Calculations on Hf3SiN [Cmcm] with DFT-r2SCAN yield a mass density of 12.13 g/cm³, an energy above the convex hull of competing phases of -6 meV/atom, an E_coh of 6.96 eV per atom and a density of states at the Fermi energy of 0.40 per eV per atom.
With DFT-r2SCAN, we obtain for N8Sb3Sc9 [P-3m1] an average volume per atom of 15 Å³ per atom.
With DFT-r2SCAN, we obtain for a Ca4S5Sn(001) slab [C2/m] a surface energy γ of 0.4 J m⁻².
With DFT-PBEsol, we obtain for Al2Au2Hf3NiSn [Imm2] a B_0 of 134 GPa.
Calculations on a silver substitutional on strontium in O6Sb2Sr3 [R-3] with the study of a defect (r2SCAN, against HSE06's band edges) yield a formation energy of the defect with the Fermi level at mid-gap, under growth conditions that favour it of 2.70 eV.
Calculations on the (001) surface of NaNbTe2 [P21/m] with r2SCAN+rVV10 yield a surface energy γ of 0.6 J m⁻².
Calculations on a GdHfNO2(001) slab [Pnma] with DFT-r2SCAN yield a surface energy γ of 1.3 J m⁻².
With DFT-r2SCAN, we obtain for NiPb [P4/nmm] a formation energy per atom of 0.1 eV per atom.
Calculations on CaMg3O4 [Cmmm] with DFT-r2SCAN yield an average volume per atom of 10 Å³ per atom.
With r2SCAN+U, we obtain for Mg3NaO16SiTi7 [P1] a net spin moment of 0.0 Bohr magnetons per atom.
With DFT-r2SCAN, we obtain for HO2Sc [I4/m] a formation energy per atom of -2.8 eV per atom. In the lab, HO2Sc (orthorhombic) shows a formation enthalpy of -1093.3 kJ/mol (298 K).
Calculations on Al3N6Pm8 [P-3m1] with DFT-r2SCAN yield an average volume per atom of 19 Å³ per atom.
With r2SCAN+rVV10, we obtain for Ag2F6Th [P-62m] a formation energy per atom of -3.0 eV per atom.
Calculations on the (210) surface of MgIr [Pm-3m] with r2SCAN+rVV10 yield a surface energy γ of 2.2 J m⁻².
With DFT-r2SCAN, we obtain for BaRb12S25SbY13 [R3] a mass density of 3.74 g/cm³, an energy above the convex hull of competing phases of 24 meV/atom and an E_coh of 4.82 eV per atom.
With DFT-HSE06, we obtain for Be2InN4P [I-42m] a calculated E_g of 4.1 eV.
With DFT-r2SCAN, we obtain for As3B4O16Sb [P-4] a net spin moment of 0.0 Bohr magnetons per atom.
With DFT-HSE06, we obtain for PbMg2O4 [Fd-3m] a calculated minimum direct band gap of 2.12 eV.
With r2SCAN+rVV10, we obtain for a BaCuInS3(111) slab [Pna21] a surface energy γ of 0.5 J m⁻².
With DFT-r2SCAN, we obtain for Er2S3 [Pnma] (remark: 4f moments left out) a net spin moment of 0.0 Bohr magnetons per atom.
Calculations on CsF5MgSr [P4/nmm] with r2SCAN+rVV10 yield a formation energy per atom of -3.8 eV per atom.
With DFT-r2SCAN, we obtain for Ac2OSn [P3121] a B_0 of 53 GPa.
With r2SCANh, we obtain for Cd2GeP4Si [I-4] an average volume per atom of 22 Å³ per atom.
With DFT-HSE06, we obtain for wolframite-type NiO4W a calculated minimum direct band gap of 4.20 eV, a mass density of 7.94 g/cm³ and an energy above the convex hull of competing phases of -46 meV/atom. Experimentally, NiO4W (P2/c) has a smallest direct gap of 3.0 eV (nanostructure, UV-Vis-NIR absorbance).
Calculations on Pt3PbSn5 [Imm2] with DFT-r2SCAN yield a net spin moment of 0.0 Bohr magnetons per atom.
With DFT-r2SCAN, we obtain for Ni23B6 [Fm-3m] a G-modulus of 97 GPa and a modulus of elasticity of 256 GPa.
With DFT-r2SCAN, we obtain for VTcC [Pca21] a formation energy per atom of -0.3 eV per atom.
Calculations on NaCu2Ta4O12 [Pmmn] with DFT-r2SCAN yield a formation energy per atom of -2.6 eV per atom.
With DFT-r2SCAN, we obtain for Ba5Al4Ge2O7 [P-31c] a net spin moment of 0.0 Bohr magnetons per atom.
With DFT-r2SCAN, we obtain for B6Co20Mn3 [Fm-3m] a G-modulus of 109 GPa and a modulus of elasticity of 277 GPa.
With DFT-r2SCAN, we obtain for LiTi3O4 [C2/m] a formation energy per atom of -2.8 eV per atom.
With DFT-HSE06, we obtain for I12NaPtSc6 [R-3] a calculated E_g of 0.7 eV.